Simulation summary

Experiment gives bulk SnSe (orthorhombic, Pnma) a smallest direct gap of 1.2 eV (300 K). According to DFT (r2SCAN), the NaCl-type SnSe (110) surface (8.4 Å thin film) has a calculated min. direct gap of 1.071 eV. Experiment gives InGa3N4 (alloy, P63mc) a band gap of 2.55 eV (film, 105 nm, 295 K, optical transmission). According to optB86b-vdW, the monoclinic InGa$_3$N$_4$ (010) surface (space group Cm) (6.5 Å thin film) has a calculated min. direct gap of 1.261 eV. According to r²SCAN+rVV10, a two-dimensional crystal of rhombohedral B$_2$O$_3$ (space group R$\bar{3}$c) (4-layer stack) has a calculated min. direct gap of 5.989 eV. At the DFT (LDA) level, the tetragonal YTeF (100) surface (space group P4/nmm) (6.1 Å thin film) shows a calculated min. direct gap of 1.296 eV. At the HSE06@PBE level, InGaSe2 (space group P63mc) shows a calculated min. direct gap of 1.060 eV. In experiments on bulk PbSe (rocksalt, Fm-3m), the smallest direct gap is 0.29 eV (300 K). At the HSE06@PBE level, the rock salt PbSe (001) surface (space group Fm$\bar{3}$m) (6.1 Å thin film) shows a calculated min. direct gap of 1.596 eV. At the DFT (PBE) level, monoclinic Ga$_2$AlAs$_2$Sb (space group Cm) shows a calculated min. direct gap of 0.353 eV. According to HSE06@PBE, a two-dimensional crystal of tetragonal SnPb$_3$O$_4$ (space group I4mm) (2-layer stack) has a calculated min. direct gap of 2.334 eV. According to DFT (LDA), orthorhombic GaAl$_2$PAs$_2$ (space group Imm2) has a calculated min. direct gap of 1.351 eV. According to HSE06@PBE, the monoclinic Cs$_4$RbF$_5$ (010) surface (space group C2/m) (6.4 Å thin film) has a calculated min. direct gap of 5.769 eV. According to PBE0@PBE, the (001) surface of SrI2 (space group Pnma) (4.3 Å film) has a calculated min. direct gap of 5.248 eV. According to hybrid DFT (HSE06), a two-dimensional crystal of rhombohedral Sn$_2$GeSe$_6$ (space group R$\bar{3}$) (1 ML) has a calculated min. direct gap of 1.518 eV. When WSeS (alloy, P63/mmc) is measured, the optical gap is 1.77 eV (1 layer, micro-photoluminescence peak). According to DFT (LDA), a two-dimensional crystal of trigonal WSeS (space group P$\bar{3}$m1) (2-layer stack) has a calculated min. direct gap of 1.726 eV. At the DFT (PBE) level, the monoclinic Rb$_2$K$_3$Cl$_5$ (010) surface (space group C2/m) (10.7 Å thin film) shows a calculated min. direct gap of 4.336 eV. As measured, bulk SrTiO3 (I4/mcm) has a band gap of 3.2 eV (single crystal, 4.2 K, spectroscopic ellipsometry). According to DFT (PBE), the tetragonal SrTiO$_3$ (100) surface (space group I4/mcm) (5.6 Å thin film) has a calculated min. direct gap of 3.080 eV. At the HSE06@PBE level, the matlockite-type BaFCl (100) surface (8.9 Å thin film) shows a calculated min. direct gap of 6.377 eV. According to hybrid DFT (HSE06), a (11-20) film of ScAlN2 (about 8 Å thick ({110} on the underlying cubic axes), with In for the outermost Al) has a calculated min. direct gap of 1.402 eV. As measured, bulk ZrO2 (monoclinic, P21/c) has a smallest direct gap of 5.3 eV (electron energy loss spectroscopy). According to HSE06@PBE, the rutile-type ZrO$_2$ (100) surface (12.3 Å thin film) has a calculated min. direct gap of 5.627 eV. Experimentally, bulk BaCeO3 (Pnma) has an optical gap of 3.1 eV (powder, onset of absorption edge, air-annealed, optical transmission). At the hybrid DFT (HSE06) level, the orthorhombic perovskite BaCeO$_3$ (001) surface (space group Pnma) (12.4 Å thin film) shows a calculated min. direct gap of 4.050 eV. According to rev-vdW-DF2, a two-dimensional crystal of rhombohedral InGaSeTe (space group R3m) (2-layer stack) (remark: doubtful: the cell isn't fully relaxed) has a calculated min. direct gap of 0.069 eV. When MgZnO2 (alloy, P63mc) is measured, the band gap is 4.5 eV (film). According to HSE06@PBE, the orthorhombic MgZnO$_2$ (010) surface (space group Pmmn) (8.5 Å thin film) has a calculated min. direct gap of 4.105 eV. According to r²SCAN+D3(BJ), the (11-20) surface of BeSiP2 (space group R3m) (10.8 Å film) has a calculated min. direct gap of 1.089 eV. At the LAK level, a (110) film of Si2N2O (about 9 Å thick, with As for the outermost N) shows a calculated min. direct gap of 1.778 eV. At the SCAN level, the trigonal MgZnSSe (11$\bar{2}$0) surface (space group P3m1) (8.1 Å thin film) shows a calculated min. direct gap of 3.060 eV.